| crystal | symmetry | case | functional | remark | result | measured |
|---|---|---|---|---|---|---|
| Sc2GeSb2Se7 | P-3m1, trigonal | (0001)-plane biaxial strain: +0.75% | rev-vdW-DF2 | - | unit cell dimension a 3.984 Å; lattice parameter c 22.29 Å; density 5.197 g/cm3; mean nearest-neighbour (NN) spacing 2.768 Å; minimum first-shell coordination distance d_min of Sc 2.632 Å; maximum first-shell Sc–neighbour separation r_max 2.889 Å | - |
| aluminum chloride | - | two-dimensional structure, both in-plane lattice constants changed by +1% | r2SCAN meta-GGA | - | min. optical phonon freq. at Γ (imag. as negative) 112.0 1/cm | - |
| NbMo | Pm-3m | - | AM05 | doubtful | average band velocity magnitude at EF 8.546 10⁵ m/s | - |
| Fe2PtNi5 | Pmmm, orthorhombic | - | r2SCAN meta-GGA | doubtful: it includes the strain energy of another functional's geometry | formation energy per atom -0.2 eV atom⁻¹ | - |
| AgCaP | P-62m, hexagonal | - | PET-OMAD-S+D3(BJ) (machine-learned potential) | - | formation energy per atom -0.9 eV atom⁻¹ | - |
| PbFe2SnO6 | R3, rhombohedral | - | DFT (PBEsol) | - | CBM effective mass 1.03 m_0 | - |
| NbW | Cmmm, orthorhombic | +0.75% strain applied along the [010] axis | r2SCAN meta-GGA | - | volume per atom 17 Å^3/atom | - |
| cubic calcium titanate | Pm-3m, cubic | - | mBJ | doubtful | orientationally averaged effective hole mass (harmonic average) 1.348 m_0 | - |
| Ga4PAsSb2 | P1 | +2.25% uniaxial strain along [100] | PET-OMat-S (machine-learned potential) | - | volume per atom 26 Å^3/atom | - |
| Te2MoO9 | P-3m1 | at 9 GPa | GLLB-SC | - | calculated minimum vertical band gap 2.858 eV | - |
| Ni2PBr | P-6m2, hexagonal | - | r2SCAN meta-GGA | - | formation energy per atom -0.2 eV atom⁻¹ | - |
| lead iron tantalate | P4/mmm, tetragonal | +5.4% shear deformation between [110] and [001] | MACE-MPA-0 (machine-learned potential) | not the ground state | energy difference ΔE with respect to the unstrained lattice 6.147 meV/atom; shear stress 3.644 GPa | - |
| ZrSiC2 | P-6m2, hexagonal | - | rSCAN | - | density of states N(E) averaged over approximately EF ± 0.2 eV 0.150 states/eV per atom | - |
| Al4N3As | Amm2, orthorhombic | - | PET-OMAD-S (machine-learned potential) | - | volume per atom 13 Å^3/atom | - |
| VTiSi2 | Cmmm, orthorhombic | - | LDA (VWN) | - | density of states N(E) averaged over approximately EF ± 0.2 eV 0.679 states/eV per atom; average band velocity magnitude at EF 3.208 10⁵ m/s | - |
| TaInB4 | Pmmm, orthorhombic | - | DFT (PBE) | - | volume per atom 10 Å^3/atom | - |
| ordered InAs0.75Sb0.25 | Pmm2, orthorhombic | - | DFT (PBEsol) | - | density 5.616 g/cm3; mean nearest-neighbour (NN) spacing 2.660 Å; unit cell dimension a 4.383 Å; unit-cell parameter b 8.789 Å; lattice parameter c 6.185 Å; ⟨dNN⟩ (In site, 4-fold coordination) 2.686 Å | - |
| GeSi5N8 | Pm | +3% biaxial strain in the (010) plane | GLLB-SC | - | calculated band gap 5.5 eV | - |
| ordered Si0.5Ge0.5 | P-3m1, trigonal | - | DFT-LDA | - | volume per atom 21 Å^3/atom | - |
| hafnium oxide | P4_2/nmc, tetragonal | - | DFT (PBE) | - | total-energy difference E − E_Pca21 25.08 meV/atom | - |
| Zr2GeSiS2 | P-4m2 | +1.6% biaxial strain in the (001) plane | DFT (PBEsol) | - | energy difference ΔE with respect to the unstrained lattice 7.763 meV/atom; average in-plane stress (tensile positive) 4.506 GPa | - |
| InSn5 | F222, orthorhombic | (001)-plane biaxial strain: +2% | DFT (PBE) | - | volume per atom 29 Å^3/atom | - |
| MnFeNi | Fmm2, orthorhombic | - | MACE-MPA-0 (machine-learned potential) | - | arithmetic mean of the Voigt and Reuss shear moduli 74.60 GPa; Young's modulus E in the Hill approximation 183.1 GPa; Voigt-Reuss-Hill Poisson ratio ν_VRH 0.227; polycrystalline longitudinal elastic wave velocity vl 5.067 km s⁻¹; polycrystalline transverse sound velocity 3.012 km s⁻¹; Debye temperature from elastic wave velocities 441.1 K | MnFeNi (alloy, Fm-3m): shear modulus = 76.1 GPa (293 K) |
| tetragonal thallium indium diselenide | I4/mcm, tetragonal | - | PET-OMAD-S (machine-learned potential) | - | volume per atom 27 Å^3/atom | volume = 27.77 Å³/atom (diffraction) |